Formula	Space group	System	Theory	Remark	Highest phonon wavenumber at q = 0 (without LO–TO splitting) [cm-1]	lab value
orthorhombic Cd2 Hg1 Mg1 S4	No. 25	-	HISS	without LO-TO splitting	347	-
trigonal Al2 P1 Sb1	No. 156	uniaxial strain ε = +1.5% along [11$\bar{2}$0]	PBEsol	without LO-TO splitting	409	-
cubic Nb1 O1	No. 221	+3% biaxial strain parallel to (110), zero out-of-plane strain	r²SCAN	without LO-TO splitting	430	-
orthorhombic I5 Li2 Na3	No. 44	-	r²SCAN	without LO-TO splitting	327	-
orthorhombic Hg1 S1 Te1 Zn1	No. 24	uniaxial strain ε = +0.75% along [001]	r²SCAN	without LO-TO splitting	289	-
rhombohedral Sb3 Se2	No. 166	-3.6% biaxial strain parallel to (0001), zero out-of-plane strain	HSE06	without LO-TO splitting	196	-
tetragonal Cs2 H4 Sr1	No. 139	-	HSE06	without LO-TO splitting	1053	-
V2GaC	R3m	-	PBEsol	without LO-TO splitting	722	-
Sc4Sb3Se	Cmmm	-	MACE-MPA-0 (machine-learned potential)	without LO-TO splitting	221	-
infinite-layer SrCuO$_{2}$	-	+2.25% strain along the [100] axis, no transverse cell relaxation	HSEsol	without LO-TO splitting	530	unstrained SrCuO2 (Cmcm): highest zone-centre phonon = 580 cm⁻¹ (single crystal, polarized far-infrared reflectivity fit)
hexagonal In5 Sr1	No. 191	-	PET-OMAD-S (machine-learned potential)	without LO-TO splitting	131	-
PtNi2Pb	I-4m2	on the lattice of PtNi2Ga	MACE-MPA-0 (machine-learned potential)	without LO-TO splitting	268	-
LiZnP	F-43m	-3% biaxial strain in the (111) plane, other dimensions held	PBEsol	without LO-TO splitting	420	unstrained LiZnP (F-43m): highest zone-centre phonon = 363 cm⁻¹ (Raman scattering)
monoclinic B3 In1 Sb4	No. 8	-	MACE-MPA-0 (machine-learned potential)	without LO-TO splitting	466	-
rhombohedral Bi1 Br1 Ca2	No. 166	+2% strain along the [0001] axis, no transverse cell relaxation	r²SCAN	without LO-TO splitting	199	-
alpha-WC	-	-	PET-MAD-S 1.6 (machine-learned potential)	without LO-TO splitting	594	-